Q: What does r2SCAN meta-GGA give for Rh$_2$CdGe [I4/mmm, #139]?
A: The net magnetic moment μ is 0.00 μB per atom.

Task: estimate the r2SCAN meta-GGA result for Li$_{10}$Ag$_2$O$_7$ [I$\bar{4}$m2, #119].
Answer: net magnetic moment μ 0.00 μB per atom

Q: What does HSE06 hybrid DFT give for MgBeH$_4$ [C222$_1$, #20]?
A: The net magnetic moment μ is 0.00 μB per atom.

Q: What does r2SCAN meta-GGA give for Li$_4$SiO$_4$ [Cm, #8]?
A: The net magnetic moment μ is 0.00 μB per atom.

Task: estimate the DFT (PBE) result for Na$_3$VS$_4$ [P$\bar{4}$2$_1$c, #114].
Answer: net magnetic moment μ 0.00 μB per atom

Q: What does r2SCAN+U give for α-quartz GeO$_2$?
A: The net magnetic moment μ is 0.00 μB per atom.

Q: What does r2SCAN meta-GGA give for LaRhSb [Pnma, #62]?
A: The net magnetic moment μ is 0.00 μB per atom.

Task: estimate the r2SCAN+U+rVV10 result for LiNiMoCl$_6$ [P222$_1$, #17].
Answer: net magnetic moment μ 0.00 μB per atom

Q: What does DFT (PBE) give for MnTaO$_4$ [Pc, #7]?
A: The net magnetic moment μ is 0.00 μB per atom.

Measurements on Mn2CoGa (F-43m) find a saturation moment per atom of 0.5125 μB (polycrystal, 5 K, SQUID VSM magnetisation).
Q: What does DFT (PBE) give for Mn2CoGa [P4/mmm]?
A: The net magnetic moment μ is 1.93 μB per atom.

Q: What does r2SCAN meta-GGA give for KVO2 [I-42d]?
A: The net magnetic moment μ is 0.50 μB per atom.

Q: What does DFT (PBE) give for RbBi$_2$F$_7$ [P$\bar{1}$, #2]?
A: The net magnetic moment μ is 0.00 μB per atom.

Q: What does r2SCAN meta-GGA give for LiWO2 [P-1]?
A: The net magnetic moment μ is 0.00 μB per atom.

Task: estimate the DFT (PBE) result for RbKTe [P4/nmm, #129].
Answer: net magnetic moment μ 0.00 μB per atom

Task: estimate the r2SCAN meta-GGA result for Cs$_2$YAlF$_6$ [Fm$\bar{3}$m, #225].
Answer: net magnetic moment μ 0.00 μB per atom

Task: estimate the r2SCAN meta-GGA result for CsAgH$_2$ [C2/c, #15].
Answer: net magnetic moment μ 0.00 μB per atom

Q: What does r2SCAN meta-GGA give for Li$_2$MnRhP$_2$ [P4/nmm, #129]?
A: The net magnetic moment μ is 0.00 μB per atom.

Task: estimate the r2SCAN+rVV10 result for LiCuIn$_2$Se$_4$ [I$\bar{4}$, #82].
Answer: net magnetic moment μ 0.00 μB per atom

Task: estimate the r2SCAN+U+rVV10 result for FeOBr [Pmmn].
Answer: net magnetic moment μ 0.00 μB per atom

Task: estimate the r2SCAN meta-GGA result for Re3SbS3 [R-3].
Answer: net magnetic moment μ 0.00 μB per atom

Q: What does r2SCAN+rVV10 give for Tl2Cu2SiSe4 [C2]?
A: The net magnetic moment μ is 0.00 μB per atom.

Q: What does rev-vdW-DF2 give for CuBr [R3m, #160]?
A: The net magnetic moment μ is 0.00 μB per atom.

Task: estimate the rev-vdW-DF2 result for YHCl2 [P63/mmc].
Answer: net magnetic moment μ 0.00 μB per atom

Q: What does r2SCAN+U give for GaMoO(AsO$_4$)$_2$ [P4cc, #103]?
A: The net magnetic moment μ is 0.00 μB per atom.

Task: estimate the r2SCAN meta-GGA result for Pt$_2$HgZn [P4/mmm, #123].
Answer: net magnetic moment μ 0.00 μB per atom

Q: What does r2SCAN meta-GGA give for LiLaIrIn$_4$ [P4/mmm, #123]?
A: The net magnetic moment μ is 0.00 μB per atom.

Q: What does HSE06 hybrid DFT give for Cs2Pb(SeO3)2 [R-3m]?
A: The net magnetic moment μ is 0.00 μB per atom.

Q: What does DFT (PBE) give for TbRbTe₂ [P6₃/mmc] (remark: 4f moments left out)?
A: The net magnetic moment μ is 0.00 μB per atom.

Task: estimate the DFT (PBE) result for Li$_3$SmBi$_2$ [P$\bar{3}$m1, #164] (remark: 4f moments left out).
Answer: net magnetic moment μ 0.00 μB per atom

Task: estimate the r2SCAN meta-GGA result for NiSbTe [P2$_1$3, #198].
Answer: net magnetic moment μ 0.00 μB per atom

Q: What does r2SCAN meta-GGA give for BaCdBiSb [I4/mmm, #139]?
A: The net magnetic moment μ is 0.00 μB per atom.

Task: estimate the r2SCAN0 result for Cs2KScF6 [Fm-3m].
Answer: net magnetic moment μ 0.00 μB per atom